Calculated properties

formula  space group  system  method  remark  result  measured
YScCS  P63mc  Si_C, site fraction 1/8  HSE06  -  calculated widest gap near the Fermi level 0.235 eV; calculated gap between filled and empty levels 0.235 eV  -
Sc2InAl3N6  P-3m1  Ge substituting for Al (site 2 of 2), 1 in 12  PBEsol  -  calculated widest gap near the Fermi level 1.011 eV; calculated gap between filled and empty levels 0.000 eV  -
kesterite Cu2ZnSnSe4  -  -  PBE0-1/3+SOC  -  calculated widest gap near the Fermi level 2.115 eV; calculated gap between filled and empty levels 2.115 eV  band gap = 1.0 eV (direct)
GaVO4  Cmcm  Nb_V, site fraction 1/6  HSE06  -  calculated widest gap near the Fermi level 4.926 eV; calculated gap between filled and empty levels 4.926 eV  -
SrSiO3  Pm-3m  -  HSE06  -  calculated widest gap near the Fermi level 4.849 eV; calculated gap between filled and empty levels 4.849 eV  -
AlB3N4  P-43m  -  RS-DDH  -  calculated widest gap near the Fermi level 5.403 eV; calculated gap between filled and empty levels 5.403 eV  -
POF  P21  -  r2SCAN+D4  -  calculated widest gap near the Fermi level 4.282 eV; calculated gap between filled and empty levels 4.282 eV  -
wakefieldite (YVO4)  -  -  DD-r2SCANH  -  calculated widest gap near the Fermi level 5.562 eV; calculated gap between filled and empty levels 5.562 eV  band gap = 3.8 eV (zircon, single crystal, optical absorption and reflectance)
In3GaAl4N8  P-4  neutral Ga-on-In antisite (site 2 of 2), 32-atom cell  DSH  -  calculated widest gap near the Fermi level 3.438 eV; calculated gap between filled and empty levels 3.438 eV  -
MoSTe  Pnma  Sb substituting for Te, 1 in 8  r2SCAN+rVV10  -  calculated widest gap near the Fermi level 0.683 eV; calculated gap between filled and empty levels 0.000 eV  -
CdTe  -  Nb_Cd, dopant: Nb, 12.5%  M06-SX  doubtful  calculated widest gap near the Fermi level 0.749 eV  undoped CdTe (zincblende, F-43m): band gap = 1.43 eV (298 K)
Ge3N4  I41/amd  Zn substituting for Ge (4-fold site), 1 in 12  HSE06  -  calculated widest gap near the Fermi level 2.393 eV; calculated gap between filled and empty levels 0.000 eV; net spin moment of the cell 1.999 μB; largest spin moment on one atom 0.266 μB  -
BeAg2SnSe4  I-4  Bi_Se, site fraction 1/16  DD-RSH-CAM  -  calculated widest gap near the Fermi level 0.724 eV; calculated gap between filled and empty levels 0.724 eV; net spin moment of the cell 1 μB; largest spin moment on one atom 0.221 μB  -
ordered Zr0.5Ti0.5I2  -  Ta_Zr in a sheet, site fraction 1/6  HSE06  doubtful  calculated widest gap near the Fermi level 0.881 eV; calculated gap between filled and empty levels 0.881 eV  -
delafossite CuAlO2  R-3m  Bi_Cu, site fraction 1/13  HSE06  -  calculated widest gap near the Fermi level 1.146 eV; calculated gap between filled and empty levels 1.146 eV; net spin moment of the cell 2 μB  -
2H-ScCuO2  P63/mmc  P substituting for O, 1 in 16  HSE06  -  calculated widest gap near the Fermi level 2.282 eV; net spin moment of the cell 1 μB; largest spin moment on one atom 0.288 μB  undoped ScCuO2 (phase not stated): optical gap = 3.3 eV
ilmenite LiNbO3  -  Se_O, site fraction 1/24  DD-r2SCANH  -  calculated widest gap near the Fermi level 4.497 eV; calculated gap between filled and empty levels 4.497 eV  undoped LiNbO3 (phase not stated): band gap = 4.19 eV (6 K, indirect, optical absorption)
SrPb2Te3  P-3m1  Va_Te^{0} (next to 3 Pb and 3 Sr), 24-atom supercell  GW (G0W0@r2SCAN)  -  calculated widest gap near the Fermi level 1.122 eV; calculated gap between filled and empty levels 1.122 eV  -
HfPtS3Se  -  P_Se in a sheet, dopant: P, 25%  HSEsol  -  calculated widest gap near the Fermi level 1.416 eV; calculated gap between filled and empty levels 1.416 eV; net spin moment of the cell 1 μB; largest spin moment on one atom 0.330 μB  -
Rb2OsF2Cl4  C2/m  -  TPSSh  doubtful  calculated widest gap near the Fermi level 1.474 eV  -
ordered ZnS0.4Se0.2Te0.4  Cm  I_S (site 1 of 2), site fraction 1/6  optB88-vdW  -  calculated widest gap near the Fermi level 0.922 eV; calculated gap between filled and empty levels 0.000 eV  -
ordered Ba0.5Sr0.5Ga2O4  Imm2  Cu_i^{0}, 28-atom supercell  r2SCAN  -  calculated widest gap near the Fermi level 2.811 eV; calculated gap between filled and empty levels 0.000 eV  -
Mg4CdZn3O8  P1  neutral Zn vacancy (site 2 of 3), 32-atom cell  HSE06  doubtful: the moment doesn't fit the electron count, so bands are partly filled on this k-mesh  calculated widest gap near the Fermi level 1.475 eV; calculated gap between filled and empty levels 0.000 eV; net spin moment of the cell 1 μB; largest spin moment on one atom 0.425 μB  -
YTlSeTe  R3m  Zr_Y, site fraction 1/7  HSE06  doubtful  calculated widest gap near the Fermi level 0.544 eV  -
chalcostibite CuSbS2  Pnma  V substituting for Sb, 1 in 8  HSE06  doubtful  calculated widest gap near the Fermi level 1.139 eV  CuSbS2 (Pnma): band gap = 1.5 eV (direct, p-type)
TeO3  -  sheet  HSE06  -  calculated widest gap near the Fermi level 4.381 eV; calculated gap between filled and empty levels 4.381 eV  -
Y3Sc4N7  R-3m  Sc_Y^{0} (site 2 of 2), 42-atom supercell  HSE06  -  calculated widest gap near the Fermi level 0.931 eV; calculated gap between filled and empty levels 0.931 eV  -
ordered Zn0.25Cd0.75Se  P-43m  Hg_Zn, site fraction 1/4  HSE06@PBE  -  calculated widest gap near the Fermi level 1.319 eV; calculated gap between filled and empty levels 1.319 eV  -
KAgZrF6  P312  Br_F, dopant: Br, 2.78%  HSE06  -  calculated widest gap near the Fermi level 4.859 eV; calculated gap between filled and empty levels 4.859 eV  -
BaSr2MoN4  Pmn21  O_N (site 1 of 3), site fraction 1/16  HISS  -  calculated widest gap near the Fermi level 2.071 eV; calculated gap between filled and empty levels 1.374 eV; net spin moment of the cell 1 μB; largest spin moment on one atom 0.402 μB  -
MgHg3Se4  P-43m  Bi substituting for Se, 1 in 16  HSE06  -  calculated widest gap near the Fermi level 0.318 eV; calculated gap between filled and empty levels 0.000 eV  -
Cu3As2O8  P-1  Si_As, site fraction 1/4  B3LYP  not the ground state; doubtful: it relaxed to a cell whose proportions differ from the given one's by over 8%  calculated widest gap near the Fermi level 1.849 eV; calculated gap between filled and empty levels 1.849 eV; net spin moment of the cell 5 μB; largest spin moment on one atom 0.752 μB  -